Computed values

mBEEF run on trigonal Hg3SSe2 in P3m1, trigonal, at 8 GPa finished: volume = 25 Å³/atom
Stillinger-Weber (force field) run on rhombohedral Cd4ZnS2Se3 in R3m, rhombohedral, (0001)-plane biaxial strain: +1% finished: volume = 26 Å³/atom
B3LYP run on monoclinic Zn3MgHg2S6 in Cm, monoclinic, sheared by +6.75% between the [001] and [010] axes finished: calculated band gap = 2.0 eV
AM05 run on monoclinic Nb2PbO6 in C2/m, monoclinic (remark: without LO-TO splitting) finished: top optical phonon = 819 cm-1
HSE12s run on BaSrPt2Ga2Sn4 in Amm2 finished: density of states within about 0.4 eV of the Fermi level = 0.300 states/eV per atom, energy of mixing from BaPtGaSn2 and SrPtGaSn2 in the I4mm structure = 1.228 meV/atom
GGA-PBEsol run on spinel Ge3N4, ε_[001] = +2%, uniaxial finished: lowest optical phonon at the zone centre (negative if imaginary) = 142.3 cm⁻¹
GGA-PBEsol run on trigonal WAlScO6 in P-31c, trigonal finished: hole mass (harmonic mean over directions) = 0.917 m_e, shear modulus (Hill average) = 106.9 GPa, Young's modulus (Hill average) = 272.5 GPa, elastic constant C11 = 382.3 GPa, elastic constant C12 = 162.3 GPa
r²SCAN run on tetragonal ZnPbMg2Se4 in I-42m, tetragonal finished: energy of formation = -1.0 eV/atom
r2SCAN+rVV10 run on rock-salt AlN, (110)-plane biaxial strain: -2% finished: volume = 8 Å³/atom; vs measured: unstrained AlN (P63mc): volume 10.43 Å³/atom (diffraction)
DFT-LDA run on triclinic Au5Ge in P-1, triclinic finished: volume = 17 Å³/atom
GW (G0W0 from r2SCAN) run on chalcopyrite InLiS2 finished: calculated band gap = 3.8 eV; vs measured: InLiS2 (Pna21): band gap 3.56 eV (295 K, optical transmittance)
mTASK run on trigonal TaSnGe2 in P3m1, trigonal finished: density of states within about 0.4 eV of the Fermi level = 0.369 states/eV per atom
WC run on tetragonal Ni4Co4AsP3 in I4mm, tetragonal, at 10 GPa finished: density of states within about 0.4 eV of the Fermi level = 0.382 states/eV per atom
GGA-PBEsol run on IrRhIn2 in P4/mmm finished: density of states within about 0.4 eV of the Fermi level = 0.448 states/eV per atom, highest zone-centre vibration of the computed cell = 208.0 cm⁻¹, energy of mixing from RhIn and IrIn in the Pm-3m structure = -9.354 meV/atom
MACE-MPA-0 (machine-learned potential) run on trigonal GaB2As3 in P3m1, trigonal, fixed GaB2P3 cell (remark: without LO-TO splitting) finished: top optical phonon = 642 cm-1
GFN1-xTB (tight binding) run on Mo3S3Se2Te in P3m1 (remark: doubtful: it relaxed to a cell whose proportions differ from the given one's by over 8%) finished: volume = 19 Å³/atom